{"compound": "CsKAg₂Te₂", "space_group": "P-3m1", "system": "cell parameters taken from CsKNa₂Te₂", "method": "TM", "calculated VBM–CBM gap [eV]": 0.81}
{"compound": "RuO₄", "space_group": "C2/c", "system": "under 1.5 GPa", "method": "r2SCAN+D3(BJ)", "remark": "without LO-TO splitting", "ω_max(Γ) [cm-1]": 995}
{"compound": "Pt₃AuZn₄", "space_group": "P4/mmm", "method": "MS-B86bl", "calculated VBM–CBM gap [eV]": 0.00}
{"compound": "PtSnS₄", "space_group": "C2/m", "method": "HSE06+D3(BJ)", "calculated VBM–CBM gap [eV]": 1.79}
{"compound": "AgCu₂AsSe₄", "space_group": "I-42m", "method": "PBEsol", "average DOS within approximately ±0.2 eV of the Fermi level [states/eV per atom]": 0.204, "polycrystalline shear modulus in the Voigt-Reuss-Hill approximation [GPa]": 19.97, "E_VRH [GPa]": 54.51, "single-crystal elastic constant C11 [GPa]": 85.70, "single-crystal elastic constant C12 [GPa]": 62.76, "single-crystal elastic constant C13 [GPa]": 58.24}
{"compound": "Ta₃NbNi₄Ga₄", "space_group": "P-43m", "method": "rSCAN", "electron band mass [m0]": 0.36}
{"compound": "Sr₂Ag₂AsPO₈", "space_group": "Amm2", "system": "[010] axis strained by +2%, remaining dimensions unchanged", "method": "PBEsol", "static dielectric constant": 10.6}
{"compound": "HfW₂Si₂C₅", "space_group": "R3m", "method": "r²SCAN", "wavenumber of the lowest-lying optical phonon at the Brillouin zone centre (negative if imaginary) [cm-1]": 19.56}
{"compound": "Ag₂CuAsTe₄", "space_group": "I-4", "system": "(110)-plane biaxial strain: +2%", "method": "PET-OMAD-S (machine-learned potential)", "remark": "without LO-TO splitting", "ω_max(Γ) [cm-1]": 189}
{"compound": "In₆WO₁₂", "space_group": "R-3", "system": "-2.4% strain applied along the [0001] axis", "experiment": "unstrained In6WO12 (R-3): volume = 12.19 Å³/atom (diffraction)", "method": "PBEsol", "volume per atom [Å³ per atom]": 12.2}
{"compound": "HfInSe₂", "space_group": "R-3m", "method": "PBEsol", "orientation-averaged ρλ product [10⁻¹⁶ Ω m²]": 18.23, "basal-plane resistivity scaling figure of merit (ρ0λ) [10⁻¹⁶ Ω m²]": 13.89, "ρλ figure of merit for c-axis transport [10⁻¹⁶ Ω m²]": 48.67, "Voigt-Reuss-Hill Poisson ratio ν_VRH": 0.360}
{"compound": "BeZn4S3Te2", "space_group": "R3m", "method": "sX-LDA", "calculated smallest valence-to-conduction band gap at the same k-point [eV]": 1.104}
{"compound": "HfNbV2C4", "space_group": "Pmm2", "method": "SOGGA11", "average DOS within approximately ±0.2 eV of the Fermi level [states/eV per atom]": 0.446}
{"compound": "Ta₃Nb₄", "space_group": "I4/mmm", "method": "HSE06", "calculated VBM–CBM gap [eV]": 0.00}
{"compound": "rock-salt CdS", "space_group": "Fm-3m", "system": "-1% uniaxial strain along [111]", "experiment": "unstrained CdS (wurtzite, P63mc): band gap = 2.45 eV", "method": "MS-B86bl", "calculated smallest valence-to-conduction band gap at the same k-point [eV]": 1.968}
{"compound": "MgAg₂PbSe₄", "space_group": "I-42m", "method": "PBEsol", "volume per atom [Å³ per atom]": 27.5}
{"compound": "LiInSSe", "space_group": "I2₁2₁2₁", "system": "-3% strain applied along the [100] axis", "method": "r²SCAN", "maximum distance from Se to its first-shell neighbors [Å]": 2.584, "mean transverse normal strain [%]": 1.104}
{"compound": "MgZrIrIn", "space_group": "F-43m", "system": "+3% strain applied along the [110] axis", "method": "r²SCAN", "remark": "without LO-TO splitting", "ω_max(Γ) [cm-1]": 299}
{"compound": "CdI2-type NiO₂", "system": "+0.75% strain applied along the [1-100] axis", "method": "r2SCAN+D3(BJ)", "strain energy Es [meV per atom]": 0.549, "uniaxial tensile stress (negative in compression) [GPa]": 2.631}
{"compound": "SrAu₂Sn₂", "space_group": "I4/mmm", "method": "MACE-MPA-0 (machine-learned potential)", "remark": "without LO-TO splitting", "ω_max(Γ) [cm-1]": 126}
{"compound": "half-Heusler CoNbSb", "space_group": "F-43m", "system": "cell parameters taken from CoZnSb", "method": "HISS", "remark": "doubtful: the cells may be in different spin or electronic states, so their differences needn't come from the stated change", "average DOS within approximately ±0.2 eV of the Fermi level [states/eV per atom]": 0.467}
{"compound": "TiRuAl₂", "space_group": "Fm-3m", "method": "r²SCAN", "volume per atom [Å³ per atom]": 14.5}
{"compound": "Cr6AlGe", "space_group": "Pm-3", "method": "r2SCAN+rVV10", "average DOS within approximately ±0.2 eV of the Fermi level [states/eV per atom]": 0.707}
{"compound": "Ga2NAs", "space_group": "P3m1", "system": "+1.5% biaxial strain in the (11-20) plane", "method": "SevenNet-0 (machine-learned potential)", "remark": "without LO-TO splitting", "ω_max(Γ) [cm-1]": 449}
{"compound": "CrSbF₆", "space_group": "R-3", "method": "AM05+U", "magnetic moment [μB per atom]": 0.38}
{"compound": "CsMg₄P₂As", "space_group": "P4/mmm", "method": "LDA (VWN)", "electron band mass [m0]": 0.35}
{"compound": "BaAlGaB₂O₇", "space_group": "R3", "system": "+2.4% strain applied along the [11-20] axis", "method": "LDA", "calculated VBM–CBM gap [eV]": 4.26}
{"compound": "Sr₂Mn₂OTe₂F₂", "space_group": "I4/mmm", "method": "HISS", "calculated VBM–CBM gap [eV]": 3.04}
{"compound": "LaCdSi", "space_group": "P63/mmc", "method": "PET-OMat-S (machine-learned potential)", "remark": "without LO-TO splitting", "ω_max(Γ) [cm-1]": 289}
{"compound": "Cd₄SSe₂Te", "space_group": "P-4m2", "system": "under 4 GPa", "method": "PBEsol", "wavenumber of the lowest-lying optical phonon at the Brillouin zone centre (negative if imaginary) [cm-1]": 19.24}
{"compound": "Sr₂CN₂I₂", "space_group": "C2/m", "method": "r²SCAN", "ρ_calc [g/cm³]": 3.797, "average nearest-neighbour interatomic distance [Å]": 2.221, "cell parameter a [Å]": 9.742, "cell length b [Å]": 4.376, "unit cell dimension c [Å]": 9.668, "lattice angle β of the conventional cell [degrees]": 95.41}
{"compound": "KNaTeCl6", "space_group": "P312", "method": "r2SCAN+D3(BJ)-ATM", "electron band mass [m0]": 1.54}